Simulation summary

According to rev-vdW-DF2, the ordered Cd$_{0.5}$Zn$_{0.5}$S(110) surface (space group Pmn2$_{1}$) (13.7 Å film) has an E$_{vac}$ − E$_{CBM}$ of 4.31 eV.
At the DFT-PBEsol level, a Pb-on-As substitution (5-fold site) in LaAs$_{5}$ (lanthanum arsenide) (space group P2$_{1}$/m) (1 in 30) shows a ΔE$_{sub}$ of 0.58 eV.
According to mBEEF, Y$_{5}$Ru$_{2}$O$_{12}$ (yttrium ruthenium oxide) (space group C2/m) has a maximum local spin moment of 1.781 μB.
According to DFT (r2SCAN), an As-on-S substitution in AgCu$_{2}$GaS$_{4}$ (silver copper gallium sulfide) (space group I$\bar{4}$2m) (1 in 16) has a density of electronic states g(E) within roughly 0.4 eV on either side of the Fermi level of 0.575 states/eV per atom.
At the r²SCAN+rVV10+SOC level, a neutral Pt vacancy (site 1 of 4) in Pt4NiCuAl9 (space group Cm) (45-atom cell, from the pure elements) (remark: doubtful: it includes the strain energy of another functional's geometry) shows a formation energy E$_{f}$ of 2.68 eV.
According to hybrid DFT (HSE06), SrInBF$_{6}$ (space group P1) (remark: doubtful) has a m$_{h}$* (harmonic average over directions) of 2.645 m0.
According to SevenNet-l3i5 (machine-learned potential), Y$_{6}$AsBi$_{5}$ (space group C2/m) has a Hill shear modulus of 23.23 GPa, a Hill-averaged Young's modulus of 60.87 GPa, a highest Γ-point phonon frequency of the simulation cell of 149.2 cm-1, a Poisson's ratio (Hill) of 0.310, a longitudinal sound velocity v$_{l}$ (polycrystalline) of 3.367 km s⁻¹ and a transverse acoustic velocity v$_{T}$ in polycrystalline form of 1.766 km s⁻¹.
According to vdW-DF, wolframite NiWO$_{4}$ (remark: not the ground state) has a maximum local spin moment of 1.564 μB. Experiment gives it an ordered moment of 2.25 μB (single crystal, for Ni, single-crystal neutron diffraction).
According to rVV10, a Bi-on-Se substitution (site 1 of 2) in Mo$_{2}$VSe$_{2}$Te$_{4}$ (space group P3m1) (1 in 8) (remark: doubtful) has a ΔE$_{sub}$ of 1.58 eV.
At the r²SCAN+SOC level, the intermetallic TiMo$_{2}$Ga$_{2}$(100) surface (space group P4/mbm) (13.3 Å film) shows a vacuum work function of 4.28 eV.
At the r²SCAN+SOC level, the (100) surface of Au3Ag8 (space group C2/m) (13.1 Å film) shows a vacuum work function of 4.32 eV.
According to hybrid DFT (HSE06), BaPtAl2 (space group Cmcm) has a density of electronic states g(E) within roughly 0.2 eV on either side of the Fermi level of 0.448 states/eV per atom.